Crystal  Symmetry  Case  lab value  Method  Remark  Formation energy per atom [eV atom⁻¹]
ordered HgTe0.5S0.5  P4/mmm  -  -  PBE  -  0.0
Tl3Cu5O4  C2  -  -  SevenNet-l3i5 (machine-learned potential)  doubtful: it relaxed to a cell whose proportions differ from the given one's by over 8%  -0.5
ruthenium monosilicide (RuSi)  P6_3/mmc  optimized from the NiAs prototype  RuSi (phase not stated): formation enthalpy = -67 kJ/mol, or -0.347 eV/atom (298 K)  PET-OMat-S (machine-learned potential)  -  -0.4
PbOsPAs  P3m1  -  -  PET-OMAD-S (machine-learned potential)  -  0.2
In4AuSb5  R3m  -  -  vdW-DF  -  0.0
Ca2VFeO5  Cc  -  -  PBE+U  -  -2.7
PtRh2Al3  Cmmm  -  -  PET-OMAD-S (machine-learned potential)  -  -1.0
LS2 (Li2Si2O5)  Ccc2  -  formation enthalpy = -2560 kJ/mol (powder, 298.15 K, hydrofluoric acid solution calorimetry)  PBEsol  -  -2.7
ordered Sc0.4In0.2Al0.4N  R-3m  -  -  r2SCAN  doubtful: it includes the strain energy of another functional's geometry  -1.4
ordered Mg0.75Zn0.25O  C2/m  -  -  revPBE+D3  doubtful: it includes the strain energy of another functional's geometry  -2.3
BaRhFeO4  Pmmn  -  -  PBE+U  -  -1.9
In2VCS  P-6m2  -  -  r2SCAN  doubtful: it includes the strain energy of another functional's geometry  0.1
Ni4BC  I422  -  -  PET-OMat-S (machine-learned potential)  -  0.1
ordered TiSi0.625Ge0.375  Pm  -  -  PBEsol  -  -0.6
gallium monophosphide (GaP)  R-3m  -  GaP (sphalerite, F-43m): formation enthalpy = -0.538 eV/atom (298 K, from cell with red phosphorus, emf)  PET-OMat-S+D3(BJ) (machine-learned potential)  -  -0.3
Pt2Ni2SiGe3  Pm  -  -  r²SCAN+rVV10  doubtful: it includes the strain energy of another functional's geometry  -0.5
ZrTiSi2  Cmmm  -  -  PBE  -  -0.5
beta-H2CdO2  -  -  formation enthalpy = -561 kJ/mol (hexagonal, 298 K)  SevenNet-0+D3(BJ) (machine-learned potential)  -  -1.1
GeSi5N8  I-4  -  -  RPBE  doubtful: it includes the strain energy of another functional's geometry  -0.7
BiP3Se2Te4  Imm2  -  -  PET-OMAD-S (machine-learned potential)  -  0.1
ScInN2  Cm  -  -  PET-OMAD-S (machine-learned potential)  -  -0.9
Ga4AlP2Bi3  R3m  -  -  PET-OMat-S (machine-learned potential)  -  0.0
Sr2BiTaO6  I4/m  -  -  PBE  doubtful: it includes the strain energy of another functional's geometry  -2.5
KLaWO4  I4mm  -  -  PBE  -  -2.3